Simulation summary

Calculations on La₃Ni₂Rh₆Pt (R3̄m) with r²SCAN yield a plasma frequency of 3.04 eV, a rms Fermi velocity of 3.23 ×10⁵ m/s, a resistivity times mean free path of 18.2 ×10⁻¹⁶ Ω m², a lowest plasma frequency of 2.66 eV, a highest plasma frequency of 3.21 eV and a resistivity times mean free path along best axis of 17.2 ×10⁻¹⁶ Ω m². Calculations on C15 GdIr₂ with r²SCAN yield an interband ε2 (0.5 eV) of 80, an interband ε2 (0.75 eV) of 72, an interband ε2 (1 eV) of 60, an interband ε2 (1.25 eV) of 53, an interband ε2 (1.5 eV) of 41 and an interband ε2 (2 eV) of 35. Calculations on YCo₃Cu₂ (P6/mmm) with r²SCAN yield a formation energy of -0.09 eV/atom. Calculations on SrSnTeO₆ (P3̄1c) with r2SCAN shifted to the HSE06 gap yield a refractive index at long wavelengths of 1.78, an electronic permittivity of 3.18, a refractive index at 589 nm of 1.81, a birefringence at long wavelengths of 0.047, a birefringence at 589 nm of 0.050 and a Abbe number of 46. Calculations on Ti₂Co₃Ge₂ (R3m) with r²SCAN yield a density of 7.55 g/cm³. Calculations on CoNb₂O₆ (C2/m) with r2SCAN+U yield a field gradient Vzz (Co) of 8.41 ×10²¹ V/m², a field gradient's asymmetry (Co) of 0.94, a quadrupole coupling size (Co) of 85.4 MHz and a highest NQR line (Co) of 16.6 MHz. With r²SCAN, we obtain for NaAg₃F₄ (Pmmn) a volume of 16.1 Å³/atom. Calculations on LaPdPtSb₂ (P4/nmm) with r²SCAN yield a volume of 23.0 Å³/atom. Calculations on FeRuIrGa (F-43m) with r²SCAN yield a mean Bader charge (Fe) of 0.77 e, a mean Bader charge (Ru) of -0.38 e, a mean Bader charge (Ir) of -1.05 e and a mean Bader charge (Ga) of 0.65 e. With r²SCAN, we obtain for ordered LaZn₂In₀.₅Al₁.₅ (P4̄m2) an interband ε2 (0.5 eV) of 26, an interband ε2 (0.75 eV) of 24, an interband ε2 (1 eV) of 27, an interband ε2 (1.25 eV) of 31, an interband ε2 (1.5 eV) of 24 and an interband ε2 (2 eV) of 27. When Tb2MgPd2 (P4/mbm) is measured, the volume is 22.13 Å³/atom (diffraction). With r²SCAN, we obtain for Tb₂MgPd₂ (P4/mbm) a volume of 22.2 Å³/atom. With r²SCAN, we obtain for YNiBC (P4/nmm) an interband ε2 (3 eV) of 10 and an interband ε2 (5 eV) of 5.5. Calculations on MnFeB₃ (Cmcm) with r²SCAN yield a volume of 7.9 Å³/atom. Measurements on Ga2S3 (Cc) find a band gap of 3.4 eV. Calculations on Ga₂S₃ (P2₁/c) with HSE yield a theoretical band gap of 3.49 eV. Calculations on D022 HfAl₃ with r²SCAN yield a resistivity times mean free path along worst axis of 16.0 ×10⁻¹⁶ Ω m². Calculations on AlAsSe₃ (C2/m) with r2SCAN+rVV10 shifted to the HSE06 gap yield a refractive index at 589 nm (along c) of 2.58, a refractive index at 589 nm (along b) of 2.93 and a refractive index at 589 nm (perpendicular to the bc plane) of 3.10.